How well do first-principles methods describe YbPtIn4 (Cmcm)?

### Volume
| source | value | notes |
|---|---|---|
| DFT (r2SCAN) | 23.23 Å³/atom | calculated |
| experiment | 23.04 Å³/atom | diffraction |